{"compound": "LuFe3Co2 intermetallic", "space_group": "P6/mmm, No. 191", "method": "DFT (PBE)", "largest atomic moment [μB]": 2.48, "magnetisation [T]": 1.38, "size of the spin polarisation at Fermi level [%]": 64, "lead of parallel spins over the best other order [meV per magnetic atom]": 69.9}
{"compound": "calcite-type vanadium borate", "experiment": "net moment = 0.362 μB/atom (from static magnetisation)", "method": "DFT (PBE)", "largest atomic moment [μB]": 1.59, "magnetisation [T]": 0.51, "size of the spin polarisation at Fermi level [%]": 100, "lead of parallel spins over the best other order [meV per magnetic atom]": 39.9}
{"compound": "thorium manganese iodide (Th2Mn2I)", "space_group": "Cmcm, No. 63", "method": "r2SCAN meta-GGA", "largest atomic moment [μB]": 2.67, "magnetisation [T]": 0.00, "size of the spin polarisation at Fermi level [%]": 0.0, "lead of parallel spins over the best other order [meV per magnetic atom]": -154}
{"compound": "hexagonal plutonium trihydride", "space_group": "P63/mmc, No. 194", "method": "r2SCAN meta-GGA", "largest atomic moment [μB]": 4.13, "magnetisation [T]": 0.00, "lead of parallel spins over the best other order [meV per magnetic atom]": -46}
{"compound": "bismuth manganese fluoride (BiMnF8)", "space_group": "C2/m, No. 12", "method": "r²SCAN+U", "largest atomic moment [μB]": 3.15, "magnetisation [T]": 0.00, "lead of parallel spins over the best other order [meV per magnetic atom]": -8.1}
{"compound": "Ta3FeH8", "space_group": "Pm-3m", "method": "r2SCAN meta-GGA", "largest atomic moment [μB]": 2.13, "magnetisation [T]": 0.23, "size of the spin polarisation at Fermi level [%]": 26, "lead of parallel spins over the best other order [meV per magnetic atom]": 44}
{"compound": "rhenium chloride (ReCl2)", "space_group": "R-3m, No. 166", "method": "r2SCAN meta-GGA", "largest atomic moment [μB]": 0.69, "magnetisation [T]": 0.22, "size of the spin polarisation at Fermi level [%]": 100, "lead of parallel spins over the best other order [meV per magnetic atom]": 16}
{"compound": "FeCoB2", "space_group": "P21/m", "method": "r2SCAN meta-GGA", "largest atomic moment [μB]": 1.77, "size of the spin polarisation at Fermi level [%]": 0.0}
{"compound": "Ba2La2Cu2ZnSiO10", "space_group": "Fmm2, No. 42", "method": "r2SCAN meta-GGA", "largest atomic moment [μB]": 0.50, "magnetisation [T]": 0.00, "lead of parallel spins over the best other order [meV per magnetic atom]": -97}
{"compound": "barium gadolinium fluoride (BaGd2F8)", "space_group": "C2/m, No. 12", "method": "r2SCAN meta-GGA", "remark": "the magnetic order is undecided", "largest atomic moment [μB]": 6.87, "magnetisation [T]": 0.00, "lead of parallel spins over the best other order [meV per magnetic atom]": 0.0}
{"compound": "Fe2OCl4", "space_group": "P-1, No. 2", "method": "r2SCAN meta-GGA", "largest atomic moment [μB]": 3.43, "magnetisation [T]": 0.00, "lead of parallel spins over the best other order [meV per magnetic atom]": -259}
{"compound": "elpasolite Rb2NaCrF6", "method": "r²SCAN+U", "largest atomic moment [μB]": 2.41, "magnetisation [T]": 0.24, "lead of parallel spins over the best other order [meV per magnetic atom]": 0.0}
{"compound": "KLaTaMoO6", "space_group": "C2/c", "method": "r2SCAN meta-GGA", "largest atomic moment [μB]": 1.47, "magnetisation [T]": 0.00, "lead of parallel spins over the best other order [meV per magnetic atom]": -100.7}
{"compound": "EuNbO4", "space_group": "I41/amd", "method": "r2SCAN meta-GGA", "remark": "the magnetic order is undecided", "largest atomic moment [μB]": 5.92, "magnetisation [T]": 0.77, "lead of parallel spins over the best other order [meV per magnetic atom]": 1}
{"compound": "KVS2", "space_group": "I-42d", "method": "DFT (PBE)", "largest atomic moment [μB]": 1.64, "magnetisation [T]": 0.22, "size of the spin polarisation at Fermi level [%]": 100, "lead of parallel spins over the best other order [meV per magnetic atom]": 65}
{"compound": "Fr9Mn2O2F9", "space_group": "I4/mmm, No. 139", "method": "r²SCAN+U", "largest atomic moment [μB]": 4.20, "magnetisation [T]": 0.00, "lead of parallel spins over the best other order [meV per magnetic atom]": -23}
{"compound": "LaMnAl3", "space_group": "I-4m2", "method": "r2SCAN meta-GGA", "largest atomic moment [μB]": 3.86, "magnetisation [T]": 0.43, "size of the spin polarisation at Fermi level [%]": 41, "lead of parallel spins over the best other order [meV per magnetic atom]": 87.9}
{"compound": "gadolinium aluminum carbide (GdAl2C)", "space_group": "R-3m, No. 166", "method": "r2SCAN meta-GGA", "largest atomic moment [μB]": 7.10, "magnetisation [T]": 0.00, "size of the spin polarisation at Fermi level [%]": 0.0}
{"compound": "FePd3", "space_group": "I4/mmm", "experiment": "FePd3 (Pm-3m): ordered moment = 3 μB (for Fe, neutron diffraction), saturation moment per atom = 1.1 μB (magnetic induction)", "method": "r2SCAN meta-GGA", "largest atomic moment [μB]": 3.52, "magnetisation [T]": 0.85, "size of the spin polarisation at Fermi level [%]": 33, "lead of parallel spins over the best other order [meV per magnetic atom]": 124}
{"compound": "Hf2FeOs intermetallic", "space_group": "Fm-3m, No. 225", "method": "r2SCAN meta-GGA", "largest atomic moment [μB]": 1.12, "magnetisation [T]": 0.00, "size of the spin polarisation at Fermi level [%]": 0.0, "lead of parallel spins over the best other order [meV per magnetic atom]": -35}
{"compound": "lithium vanadium oxide (Li2VO2)", "space_group": "P-3m1, No. 164", "method": "HSE06 hybrid DFT", "largest atomic moment [μB]": 2.22, "magnetisation [T]": 0.00, "lead of parallel spins over the best other order [meV per magnetic atom]": -174}
{"compound": "BiFeF6", "space_group": "R-3", "method": "r²SCAN+U", "largest atomic moment [μB]": 4.10, "magnetisation [T]": 0.00, "lead of parallel spins over the best other order [meV per magnetic atom]": -5.8}
{"compound": "Cs2Tc(PO4)2", "space_group": "P-3, No. 147", "method": "r2SCAN meta-GGA", "largest atomic moment [μB]": 1.74, "magnetisation [T]": 0.00, "lead of parallel spins over the best other order [meV per magnetic atom]": -13}
{"compound": "MnVO4", "space_group": "Imma", "method": "r²SCAN+U", "largest atomic moment [μB]": 3.28, "magnetisation [T]": 0.00, "lead of parallel spins over the best other order [meV per magnetic atom]": -36}
{"compound": "Ag2MnF6", "space_group": "P42/mnm", "method": "DFT (PBE)", "largest atomic moment [μB]": 2.44, "magnetisation [T]": 0.25, "lead of parallel spins over the best other order [meV per magnetic atom]": 1}
{"compound": "TiHCl", "space_group": "R-3m, No. 166", "method": "r²SCAN+rVV10", "remark": "the magnetic order is undecided", "largest atomic moment [μB]": 0.08, "magnetisation [T]": 0.04, "size of the spin polarisation at Fermi level [%]": 24, "lead of parallel spins over the best other order [meV per magnetic atom]": 0.0}
{"compound": "manganese tantalum nitride (MnTa4N5)", "space_group": "Cmcm, No. 63", "method": "r2SCAN meta-GGA", "largest atomic moment [μB]": 3.42, "magnetisation [T]": 0.00, "size of the spin polarisation at Fermi level [%]": 0.0}
{"compound": "poitevinite (CuSO4·H2O)", "method": "r²SCAN+rVV10", "largest atomic moment [μB]": 0.72, "magnetisation [T]": 0.00, "lead of parallel spins over the best other order [meV per magnetic atom]": -2}
{"compound": "Fe3Ir", "space_group": "Fm-3m", "method": "r2SCAN meta-GGA", "largest atomic moment [μB]": 3.08, "magnetisation [T]": 2.19, "size of the spin polarisation at Fermi level [%]": 19, "lead of parallel spins over the best other order [meV per magnetic atom]": 133}
{"compound": "barium nickel manganese oxide (BaNiMn2O6)", "space_group": "C2/m, No. 12", "method": "DFT (PBE)", "largest atomic moment [μB]": 2.41, "magnetisation [T]": 0.34, "lead of parallel spins over the best other order [meV per magnetic atom]": -59}
{"compound": "double perovskite strontium yttrium ruthenate", "experiment": "ordered moment = 1.85 μB (powder, for Ru, 4.2 K, neutron diffraction)", "method": "HSE06 hybrid DFT", "largest atomic moment [μB]": 1.67, "magnetisation [T]": 0.00, "lead of parallel spins over the best other order [meV per magnetic atom]": -23}
{"compound": "CoInGaO4", "space_group": "R3m", "method": "r²SCAN+U", "largest atomic moment [μB]": 2.50, "magnetisation [T]": 0.00, "lead of parallel spins over the best other order [meV per magnetic atom]": -38}